crystal	symmetry	case	method	remark	result	measured
triclinic Cu8Ga7AlO16	P1	-	HSE06 hybrid DFT	-	computed band gap 1.36 eV	-
CIPS (CuInP2S6)	Cc	-	r2SCAN meta-GGA	or more	hole mass in the heaviest direction 50 mₑ	-
AlB2-type NbB2	P6/mmm	-	DFT (PBEsol)	-	formation energy -0.79 eV/atom	formation enthalpy = -255.9 kJ/mol (298 K, fluorine bomb calorimetry)
Pt15OsSe16	Fmm2	-	r2SCAN meta-GGA	-	bulk modulus 94 GPa	-
NbPtMoS7	C2/m	(001) surface	r2SCAN+D4	-	work function 5.98 eV	-
V2WMo	F-43m	-	r2SCAN meta-GGA	-	formation energy -0.09 eV/atom	-
orthorhombic La3Pd4Ge4	Immm	-	r2SCAN meta-GGA	-	mean energy of a set of vacancies 1.63 eV	-
monoclinic Dy4Te3S4	C2/m	-	r2SCAN+rVV10	-	density 6.43 g/cm³; energy above competing phases -3 meV/atom	-
orthorhombic LuNiGa4	Cmcm	-	r2SCAN meta-GGA	-	density 8.71 g/cm³; energy above competing phases -2 meV/atom; cohesive energy 3.90 eV/atom; states at Fermi level 0.27 per eV per atom	-
tetragonal Ba3Sc2O6	I4/mmm	-	HSE06 hybrid DFT	-	magnetic moment 0.00 μB/atom	-
Ga2AlAsSe3	Cm	(001) surface	r2SCAN meta-GGA	-	surface energy 0.50 J/m2	-
rhombohedral RhSiS3	R-3	-	r2SCAN+rVV10	-	shear modulus 27 GPa; Young's modulus 69 GPa	-
tetragonal ZnGa2SiAs4	I-42m	-	r2SCAN meta-GGA	-	shear modulus 48 GPa; Young's modulus 119 GPa	-
Ca16Ge15O46(CO2)	P-1	-	r2SCANh	-	density 4.99 g/cm³; energy above competing phases 137 meV/atom	-
orthorhombic FeCo2B	Pnma	Mg at infinite dilution	r2SCAN meta-GGA	-	heat of solution of Mg 0.20 eV; heat of solution of Mg at saturation 0.28 eV; change of volume by one atom of Mg 3.2 Å³	-
CaMgGeO4	Pnma	(100) surface	r2SCAN meta-GGA	-	surface energy 1.11 J/m2	-
tetragonal SrPd5Se	P4/mmm	-	r2SCAN meta-GGA	-	volume 18.0 Å³/atom	-
GaAs(110) slab	-	-	band alignment in G0W0 (on r2SCAN's bands)	-	ionisation energy by G0W0 5.73 eV; electron affinity by G0W0 4.18 eV	ionisation energy = 5.56 eV ((110) face), electron affinity = 4.07 eV (single crystal, (110) face, photoelectric threshold minus gap)
CaAg2Zn3	P6/mmm	-	DFT (PBEsol)	-	formation energy -0.25 eV/atom	-
rhombohedral Li3NdTe3	R-3	-	r2SCAN+rVV10	-	shear modulus 18 GPa; Young's modulus 45 GPa	-
As2Te2S	R-3m	-	r2SCAN+D4	-	magnetic moment 0.00 μB/atom	-
AgZn2GaS4	I-42m	-	r2SCAN meta-GGA	-	computed least direct gap 2.02 eV	-
orthorhombic CeNiGa2	Cmmm	-	r2SCAN meta-GGA	-	density 7.41 g/cm³; energy above competing phases -15 meV/atom; cohesive energy 4.22 eV/atom; states at Fermi level 0.79 per eV per atom	-
Sn5O6	P21/c	(100) surface	r2SCAN+rVV10	-	surface energy 0.21 J/m2	-
scheelite-type NaDyW2O8	I-4	-	r2SCAN meta-GGA	4f levels left out	computed band gap 4.31 eV	-
orthorhombic Cu5Al3	Cmmm	-	r2SCAN meta-GGA	-	density 6.64 g/cm³; energy above competing phases 12 meV/atom; cohesive energy 4.00 eV/atom; states at Fermi level 0.18 per eV per atom	-
cubic CaZn3O4	Pm-3m	-	NEVPT2	-	energy of Ni²⁺'s ³T2 band 0.931 eV; energy of Ni²⁺'s ³T1(F) band 1.61 eV; energy of Ni²⁺'s ³T1(P) band 3.21 eV	-
tetragonal In4AsTe3	I4/mmm	face: (0 0 1)	a learned potential, on slabs that it relaxed and DFT didn't	-	mean surface energy of the equilibrium shape, from slabs that a learned potential relaxed and DFT didn't 0.41 J/m²; share of the equilibrium shape on its main form of face, from slabs that a learned potential relaxed and DFT didn't 44 %; flatness of the equilibrium shape, from slabs that a learned potential relaxed and DFT didn't 1; elongation of the equilibrium shape, from slabs that a learned potential relaxed and DFT didn't 1.07; sphericity of the equilibrium shape, from slabs that a learned potential relaxed and DFT didn't 0.93; share of the equilibrium shape on {001}, from slabs that a learned potential relaxed and DFT didn't 14.5 %	-
ThIr2Si2	P4/nmm	-	r2SCAN meta-GGA	-	formation energy -1.16 eV/atom	-
cubic BaSrZnWO6	F-43m	-	r2SCAN meta-GGA	-	density 7.29 g/cm³; energy above competing phases 13 meV/atom; cohesive energy 5.73 eV/atom	-
monoclinic CsAuSnS3	C2/m	-	r2SCAN+rVV10	-	binding energy of a hydrogen-like donor 200.2 meV; orbital radius of a hydrogen-like donor 4.41 Å; static permittivity that screens a point charge 8.3	-
triclinic Tl4Mo5O17	P-1	-	r2SCAN meta-GGA	-	bulk modulus 24 GPa	-